DFT results

formula, symmetry, theory, remark, result, expt.
cubic CaMg₃Hg₄, #229, DFT-r2SCAN, -, volume per atom 22 Å³/atom, -
alpha-PbO2-type zinc fluoride, -, DFT-r2SCAN, -, E_f -2.6 eV atom⁻¹, ZnF2 (P42/mnm): formation enthalpy = -764 kJ/mol (298 K)
monoclinic silver hexacyanoiridate (Ag₃Ir(CN)₆), #8, DD-r2SCANH with spin-orbit coupling, -, calculated energy gap 6.9 eV, -
orthorhombic TiNbB₂, #38, DFT-r2SCAN, -, net spin moment 0.0 μ_B/atom, -
CsTlC4O4, I-4m2, DFT-r2SCAN, -, E_f -0.8 eV atom⁻¹, -
monoclinic NbBrCl₃, #12, DFT-HSE06, -, calculated min. direct gap 2.05 eV, -
rhombohedral Li₁₅Cu₈Sn₆, #166, DFT-r2SCAN, -, volume per atom 15 Å³/atom, -
defect chalcopyrite cadmium indium telluride, #82, G0W0@r2SCAN, -, lowest direct r2SCAN+G0W0 bandgap 1.87 eV; offset of the smallest direct gap above the band gap in G0W0 starting from r2SCAN 0.00 eV, smallest direct gap = 1.25 eV
hexagonal Li₂CuAs, #194, DFT-r2SCAN, -, calculated energy gap 0.0 eV, -
cubic KSr₃SiCl₃, #221, r2SCAN+rVV10 with independent particles and r2SCAN+rVV10's gap, -, electronic contribution to the relative permittivity at the independent-particle level 11.68; variation of the optical absorption onset with polarisation 0.00 eV, -
AgTe2, P-3m1, r2SCAN+rVV10, -, net transport spin polarization along the majority-spin direction 0.0 %; root-mean-square band velocity at EF 10.19 10⁵ m/s; smallest principal plasma frequency 6.50 eV; ρλ 11.1 10⁻¹⁶ Ω m²; best-axis ρλ product 9.3 10⁻¹⁶ Ω m²; ρλ along the worst axis 12.2 10⁻¹⁶ Ω m², -
triclinic potassium trifluorostannate(II) (KSnF₃), #2, DFT-r2SCAN, -, volume per atom 19 Å³/atom, "volume = 19.00 Å³/atom (293 K, diffraction)"
K2PdTe, Cmcm, r2SCAN+rVV10, without LO-TO splitting, top zone-centre optical mode 195 cm^-1, -
tetragonal CaNi₂P₂, #139, DFT-r2SCAN, -, highest zone-centre vibrational wavenumber excluding the longitudinal-optical (LO) shift 359 cm^-1; minimum optical vibrational frequency 134 cm^-1; r.m.s. frequency √⟨ω²⟩ of the vibrational modes 236 cm^-1, -
rhombohedral BaZn(CO₃)₂, #167, DFT-r2SCAN, -, ρ_calc 4.32 g/cm^3; E_coh 5.57 eV atom⁻¹, -
LiCuAl, P-62m, DFT-PBE, -, ρ_calc 3.84 g/cm^3; decomposition energy ΔEd (compound minus competing phases) 37 meV per atom; E_coh 3.03 eV atom⁻¹; DOS(EF) 0.29 per eV per atom, -
orthorhombic CsAgBr₂, #63, r2SCAN+rVV10, -, ρ_calc 5.03 g/cm^3; decomposition energy ΔEd (compound minus competing phases) -6 meV per atom; E_coh 2.98 eV atom⁻¹, -
monoclinic tellurium dioxide (TeO₂), #14, r2SCAN+rVV10, without LO-TO splitting, top zone-centre optical mode 765 cm^-1, "TeO2 (P41212): highest zone-centre phonon = 786 cm⁻¹ (at 85 K, by Raman scattering, on a single crystal)"
cubic Na₃TbTl₄, #229, DFT-r2SCAN, 4f moments left out, net spin moment 0.0 μ_B/atom, -
Ca2Mg2GeSi, P4mm, DFT-r2SCAN, -, volume per atom 23 Å³/atom, -
rhombohedral KMg₂Cd₂As₃, #166, DFT-PBEsol, -, ρ_calc 4.44 g/cm^3, -
tetragonal HfHg, #123, DFT-r2SCAN, -, E_f -0.1 eV atom⁻¹, -
tetragonal Ba₃ZnF₄, #123, "a learned potential, on a structure that the potential relaxed and DFT didn't", -, "volume after relaxation with a machine-learning interatomic potential instead of DFT 24.22 Å³/atom; E_f (MLIP energy and geometry, not DFT-relaxed) -3.103 eV atom⁻¹; ΔE_MLIP vs. competing phases (MLIP-relaxed, not DFT-relaxed) 93 meV per atom", -
K2NbO3(OH), Cm, "at 0 K, PBEsol", -, largest linear electro-optic coefficient at constant strain 110.25 pm/V; maximum clamped electro-optic figure of merit n³r 969.8 pm/V; max. n³r^S/ε (ε parallel to the field) 18.58 pm/V, -